Computed values

tetragonal zircon VBiO4 [I41/amd] by vdW-DF-cx => polycrystalline shear modulus G 36.1 GPa, E_iso 98.5 GPa, orientation-averaged Poisson's ratio 0.363, elastic stiffness constant C11 201 GPa, elastic stiffness constant C12 43.3 GPa, elastic stiffness constant C13 86.9 GPa
Bi4Si3O12 [I-43d] by B3LYP => polycrystalline shear modulus G 50.4 GPa, E_iso 114 GPa, orientation-averaged Poisson's ratio 0.126, elastic stiffness constant C11 119 GPa, elastic stiffness constant C12 16.4 GPa, elastic stiffness constant C13 16.4 GPa
wolframite TaInO4 [P2/c] by PBE0 => polycrystalline shear modulus G 77.8 GPa, E_iso 206 GPa, orientation-averaged Poisson's ratio 0.323, elastic stiffness constant C11 279 GPa, elastic stiffness constant C12 158 GPa, elastic stiffness constant C13 160 GPa
fcc Cu by SCAN => polycrystalline shear modulus G 59.2 GPa, E_iso 158 GPa, orientation-averaged Poisson's ratio 0.335, elastic stiffness constant C11 200 GPa, elastic stiffness constant C12 139 GPa, elastic stiffness constant C13 139 GPa; vs expt.: shear modulus = 44 GPa (fcc), Young's modulus = 117 GPa (fcc), Poisson's ratio = 0.36 (commercially pure), C11 = 169 GPa, C12 = 121.4 GPa (cubic, single crystal, 298 K)
antifluorite Be2B by B3LYP => polycrystalline shear modulus G 103 GPa, E_iso 251 GPa, orientation-averaged Poisson's ratio 0.218, elastic stiffness constant C11 240 GPa, elastic stiffness constant C12 102 GPa, elastic stiffness constant C13 102 GPa; vs expt.: shear modulus = 130 GPa (ceramic, contains BeO and BeB2 impurities, some porosity)
Bi2PbS4 [Pnma] by vdW-DF-cx => polycrystalline shear modulus G 28.3 GPa, E_iso 72.8 GPa, orientation-averaged Poisson's ratio 0.288, elastic stiffness constant C11 88.9 GPa, elastic stiffness constant C12 38.2 GPa, elastic stiffness constant C13 35.2 GPa
Rh [Fm-3m] by vdW-DF-cx => polycrystalline shear modulus G 170 GPa, E_iso 427 GPa, orientation-averaged Poisson's ratio 0.256, elastic stiffness constant C11 460 GPa, elastic stiffness constant C12 207 GPa, elastic stiffness constant C13 207 GPa; vs expt.: shear modulus = 153 GPa, Young's modulus = 379 GPa (fcc, 293 K), Poisson's ratio = 0.26 (polycrystal, 295 K), C11 = 413 GPa (single crystal), C12 = 194 GPa (fcc, 300 K)
Eu [Im-3m] by vdW-DF3-opt2 => polycrystalline shear modulus G 9.71 GPa, E_iso 24.4 GPa, orientation-averaged Poisson's ratio 0.258, elastic stiffness constant C11 21.0 GPa, elastic stiffness constant C12 14.7 GPa, elastic stiffness constant C13 14.7 GPa; vs expt.: Eu (bcc, Im-3m): shear modulus = 7.9 GPa (300 K), Young's modulus = 18.2 GPa, Poisson's ratio = 0.152
hcp Zn [P63/mmc] by revTPSS => polycrystalline shear modulus G 41.7 GPa, E_iso 109 GPa, orientation-averaged Poisson's ratio 0.307, elastic stiffness constant C11 185 GPa, elastic stiffness constant C12 62.7 GPa, elastic stiffness constant C13 79.3 GPa; vs expt.: shear modulus = 42 GPa (hcp), Young's modulus = 97 GPa (hcp, polycrystal), Poisson's ratio = 0.25 (hcp), C11 = 161 GPa (hcp), C12 = 36 GPa (hexagonal, single crystal), C13 = 50.1 GPa (hcp, single crystal, 298 K)
theta-Al2Cu by revPBE => polycrystalline shear modulus G 37.0 GPa, E_iso 98.4 GPa, orientation-averaged Poisson's ratio 0.329, elastic stiffness constant C11 164 GPa, elastic stiffness constant C12 70.3 GPa, elastic stiffness constant C13 57.1 GPa; vs expt.: shear modulus = 41.4 GPa (4.2 K, ultrasonic pulse-echo), Young's modulus = 105 GPa (body-centred tetragonal), Poisson's ratio = 0.34
Ni2Si [Pnma] by HSEsol => polycrystalline shear modulus G 71.4 GPa, E_iso 193 GPa, orientation-averaged Poisson's ratio 0.352, elastic stiffness constant C11 206 GPa, elastic stiffness constant C12 201 GPa, elastic stiffness constant C13 171 GPa; vs expt.: Young's modulus = 160.88 GPa
diopside (CaMgSi2O6) [C2/c] by AM05 => polycrystalline shear modulus G 64.2 GPa, E_iso 158 GPa, orientation-averaged Poisson's ratio 0.234, elastic stiffness constant C11 188 GPa, elastic stiffness constant C12 64.3 GPa, elastic stiffness constant C13 51.3 GPa; vs expt.: shear modulus = 64.9 GPa (diopside, single crystal, 298 K, isotropic average), Young's modulus = 160.3 GPa (diopside), Poisson's ratio = 0.26 (diopside)
L12 Al3Sc by LAK => polycrystalline shear modulus G 81.8 GPa, E_iso 192 GPa, orientation-averaged Poisson's ratio 0.173, elastic stiffness constant C11 204 GPa, elastic stiffness constant C12 44.5 GPa, elastic stiffness constant C13 44.5 GPa; vs expt.: shear modulus = 68 GPa, Young's modulus = 166 GPa (295 K), Poisson's ratio = 0.22 (L1_2, 298 K)
LaB6 [Pm-3m] by r²SCAN+D3 => polycrystalline shear modulus G 144 GPa, E_iso 342 GPa, orientation-averaged Poisson's ratio 0.190, elastic stiffness constant C11 503 GPa, elastic stiffness constant C12 24.3 GPa, elastic stiffness constant C13 24.3 GPa; vs expt.: Young's modulus = 400 GPa, Poisson's ratio = 0.2, C11 = 474 GPa (single crystal, 200 K, ultrasonic), C12 = 18 GPa (single crystal, 200 K, ultrasonic)
Fe2CoO4 [Imma] by vdW-DF2 => polycrystalline shear modulus G 55.1 GPa, E_iso 149 GPa, orientation-averaged Poisson's ratio 0.348; vs expt.: Fe2CoO4 (Fd-3m): Poisson's ratio = 0.307 (polycrystal, 95% dense, ultrasonic longitudinal and transverse speeds)
CsMnBr3 [P63/mmc] by HSE06+D3 => polycrystalline shear modulus G 7.53 GPa, E_iso 19.7 GPa, orientation-averaged Poisson's ratio 0.310, elastic stiffness constant C11 32.7 GPa, elastic stiffness constant C12 11.2 GPa, elastic stiffness constant C13 6.1 GPa